Calculated properties

Zr6PtAg in Pm-3
functional: r²SCAN
volume: 20.7 Å³/atom

NaCl-type GaTe
functional: rMS-RPBEl
volume: 25.1 Å³/atom
observed: GaTe (C2/m): volume 29.94 Å³/atom (diffraction)

ordered ScZr0.5Ti0.5Au4 in I4/mmm
functional: PET-OMat-S (machine-learned potential)
volume: 18.4 Å³/atom

K3RbBeAs2 in R3m
functional: SevenNet-l3i5+D3(BJ) (machine-learned potential)
volume: 34.6 Å³/atom

Ta2NbV3Mn6 in Cmmm
functional: HSE12
volume: 12.8 Å³/atom

Rh2MgIn in P4/mmm
functional: HSE03
volume: 15.6 Å³/atom

ScGa4AlSb6 in P3m1
functional: OFR2
volume: 29.4 Å³/atom

NaPdO6Br in P312
functional: mBEEF
volume: 12.2 Å³/atom